Benchmark for C9H6F3NOS (P21)

Volume. Calculations give 10.85 Å³/atom with r²SCAN+rVV10. Experiment gives 11.78 Å³/atom (293 K, diffraction).